First-principles data

At the r2SCAN level, the (20-23) surface of TiMoC2 (space group P63/mmc) shows a specific surface energy of 2.9 J m-2.
At the G0W0 from r2SCAN, before the exciton level, LiBaAl3N4 (space group Cm) shows a calculated fundamental gap from G0W0 without electron–hole interaction of 3.61 eV.
According to r2SCAN, Ba₂Ca(BO₃)₂ (space group C2/m) has an average volume per atom of 14 A^3/atom. In experiments on it, the volume is 13.76 Å³/atom (diffraction).
According to r2SCAN+U, SrNd2Co2Si3O12 (space group I41/acd) (remark: 4f moments left out; the magnetic order is undecided) has a maximum atomic magnetic moment μ_max of 2.65 μ_B, a μ0M of 0.00 T and an E(lowest non-FM order) − E(FM) of -1 meV per magnetic atom.
At the r2SCAN+rVV10 level, Cs₂CdTe₂ (space group Ibam) shows an E_f of -1.1 eV per atom.
At the r2SCAN level, Hf₃AlC₂ MAX phase (space group P6₃/mmc) shows a compression modulus of 165 GPa.
At the r2SCAN level, the (001) face of Al₁₅Sn₈SbO₃₂ (space group P1) shows a specific surface energy of 0.7 J m-2.
According to derived from a search for surface states (r2SCAN+rVV10), BeB12N2 (space group R-3m) (remark: may differ on a face or cut of like energy; the crystal distorts in a learned potential) has a fraction of the bulk semilocal band gap retained at the surface of 17 %.
According to r2SCAN, Ru₂Ir₃B₃ (space group P-6m2) has a maximum atomic magnetic moment μ_max of 0.58 μ_B, a μ0M of 0.12 T and a magnitude of the spin polarization at the Fermi level of 7 %.
At the HSE06 level, Cs₉AlTe₂F₈ (space group P-3m1) shows a calculated minimum direct band gap of 2.15 eV, a calculated Eg (with SOC) of 1.93 eV, a mass density of 4.43 g/cm³ and an energy above the convex hull of competing phases of 52 meV atom⁻¹.
At the r2SCAN+rVV10 level, InGaTe₂ (space group Pnma) shows an average volume per atom of 33 A^3/atom.
At the HSE06 level, BaCuAuO₄ (space group C2/c) shows an E_f of -1.1 eV per atom.
At the r2SCAN+rVV10 level, Ti₂Cd₂B₃ (space group P-3m1) shows an absolute ratio of negative- to positive-Grüneisen mode contributions to thermal expansion at 300 K, calculated with r²SCAN of 0.00 %.
At the r2SCAN level, BaHfSb₂ (space group R-3m) shows an average volume per atom of 32 A^3/atom.
According to HSEsol, KTeOF₃ (space group Pm) has an average volume per atom of 18 A^3/atom. Measurements on KTeOF3 (P21) find a volume of 20.70 Å³/atom (diffraction).
According to HSE06, AgGePH₃I₃ (space group Cc) has an average volume per atom of 29 A^3/atom.
According to G0W0 from r2SCAN, Na₆Ca(SO₄)₄ (space group P-1) has a calculated QP gap at the G0W0 level of 9.33 eV.
At the HSE06 level, RaBa₃SrO(O₂)₄ (space group I4mm) shows a calculated minimum direct band gap of 3.37 eV.
At the r2SCAN level, NaHf₃N₄ (space group P6₃/mmc) shows a shear modulus of elasticity of 108 GPa and a Young's modulus of elasticity of 267 GPa.
According to r2SCAN+rVV10, BaSc₂Hf₄Se₁₂ (space group P-31m) has an average volume per atom of 28 A^3/atom.
According to r2SCAN+rVV10, NaLa₂Ti₆Bi₁₀ (space group Fmmm) has a mass density of 8.70 g/cm³, an energy of cohesion of 3.88 eV per atom and a density of states at the Fermi energy of 0.614 per eV per atom.
At the r2SCAN+U level, LiAg₂CeF₆ (space group Fm-3m) shows an average volume per atom of 15 A^3/atom.
At the r2SCAN level, BaB₄N₅H (space group P2₁/c) shows an average volume per atom of 13 A^3/atom.
According to r2SCAN, Cu₂Te₂Se (space group P-1) has a compression modulus of 37 GPa.
According to HSE06 with spin-orbit coupling where it matters, over all directions, Mg₃Ga₂SnO₈ (space group P2/m) (carriers: electrons) has a me* of 0.32 m₀.
According to HSE06, CsBaVO₄ (space group Pnma) has a calculated bandgap energy of 5.7 eV.
According to r2SCAN+rVV10, KCa7InSn6Te7O42 (space group P3) has an E_f of -2.0 eV per atom.
At the r2SCAN level, YRh6As4 (space group P-6m2) shows an E_f of -0.8 eV per atom.
According to r2SCANh, NaGdZn6V16O48 (space group P1) has a mass density of 4.04 g/cm³ and an energy above the convex hull of competing phases of 20 meV atom⁻¹.
According to r2SCAN, La₂AgPO₂ (space group P3m1) has a lowest antisite pair formation energy of 2.37 eV.
According to r2SCAN, V₆CN (space group P2₁/c) has a net magnetization of 0.0 Bohr magnetons per atom.
According to HSE06, NaSrPaZrO6 (space group Pc) has a calculated bandgap energy of 5.4 eV.